DFT results

* monoclinic CoPd₂Pt [P2/m]: EAM (force field) incompressibility 246 GPa
* cubic TiC (titanium carbide) [Fm-3m], fixed TiN cell: MACE-MPA-0 (machine-learned potential) incompressibility 361 GPa; vs measured: unstrained TiC (Fm-3m): bulk modulus 254 GPa
* trigonal ordered Hg₀.₅Zn₀.₅S₀.₇₅Se₀.₂₅ [P3m1]: DFT-PBE incompressibility 54 GPa
* trigonal MgSnN₂ (magnesium tin nitride) [P3m1]: DFT (LDA) incompressibility 121 GPa
* cubic zirconium nitride: PET-OMat-S (machine-learned potential) incompressibility 239 GPa; vs measured: bulk modulus 249 GPa (cubic rocksalt)
* NiSe [P42/mmc]: DFT-PBEsol incompressibility 93 GPa
* monoclinic TaMo₂Cu₂Al₆ [Cm]: PET-OMat-S (machine-learned potential) incompressibility 137 GPa
* α-chromium: MEAM (force field) incompressibility 191 GPa; vs measured: bulk modulus 160.2 GPa
* NbSnS4 [P-6m2]: DFT (LDA) incompressibility 59 GPa
* cubic ordered Y₃Al₀.₅Ga₀.₅C [Fm-3m]: DFT-PBEsol incompressibility 83 GPa
* rhombohedral ordered Ge₁.₅Si₁.₅N₄ [R3]: MACE-MPA-0+D3(BJ) (machine-learned potential) incompressibility 224 GPa
* cubic Sc₃TlC [Pm-3m]: DFT-PBE incompressibility 98 GPa
* orthorhombic CoPd₃Fe₂ [Amm2]: PET-OMat-S (machine-learned potential) incompressibility 142 GPa
* orthorhombic BeS₂ [Cccm]: DFT-PBEsol incompressibility 39 GPa
* cubic Ba₂PbSnO₆ [Fm-3m]: MACE-MPA-0+D3(BJ) (machine-learned potential) incompressibility 129 GPa
* PbGe7 [P3m1]: DFT-PBEsol incompressibility 58 GPa
* t-tellurium: DFT (LDA) incompressibility 45 GPa; vs measured: bulk modulus 23 GPa (measurement temperature between 1 and 300 K)
* rhombohedral PbGeO₃ (lead metagermanate) [R32]: DFT-PBE incompressibility 127 GPa; vs measured: PbGeO3 (Pm-3m): bulk modulus 196 GPa (powder, Birch-Murnaghan fit to diamond-anvil-cell P-V data)
* cubic Ba₂PbTiO₆ [Fm-3m]: SevenNet-l3i5 (machine-learned potential) incompressibility 137 GPa
* VNbC2 [P4/mmm], on the lattice of ZrNbC2: PET-OMAD-S (machine-learned potential) incompressibility 150 GPa
* tetragonal Ba₂AlNbO₆ (barium aluminum niobate) [P4/mmm]: DFT-PBE incompressibility 151 GPa
* monoclinic Sn₂As₂O₇ [P2₁/c]: MACE-MPA-0 (machine-learned potential) incompressibility 19 GPa
* Cd4Se3Te [Pmm2], on the lattice of Hg4Se3Te: Stillinger-Weber (force field) incompressibility 49 GPa
* orthorhombic KBeN [Cmce]: DFT-PBEsol incompressibility 55 GPa
* rhombohedral ordered Hg₀.₅Zn₀.₅Se₀.₅Te₀.₅ [R3m]: Stillinger-Weber (force field) incompressibility 55 GPa
* trigonal ordered Sn₀.₂₅Si₁.₂₅Ge₀.₅C [P3m1]: GFN1-xTB (tight binding) incompressibility 126 GPa
* B2 AuMg [Pm-3m]: rVV10 incompressibility 81 GPa
* trigonal Sc₅GaN₆ [P3m1], fixed In₅GaN₆ cell: MACE-MPA-0+D3(BJ) (machine-learned potential) incompressibility 87 GPa
* tetragonal ordered Sn₀.₇₅Si₀.₂₅ [P-4m2]: DFT-PBEsol incompressibility 50 GPa
* monoclinic ordered SbAl₀.₅Ga₀.₅N₂ [Pm]: SevenNet-l3i5 (machine-learned potential) incompressibility 75 GPa
* magnesiochromite (magnesium chromite), 5 GPa: r²SCAN+rVV10 incompressibility 221 GPa; vs measured: MgCr2O4 (Fd-3m): bulk modulus 189.6 GPa (with its pressure derivative fixed at 4, by X-ray diffraction, on a single crystal)
* tetragonal CrTaC₂ [P4/mmm]: DFT-PBEsol incompressibility 284 GPa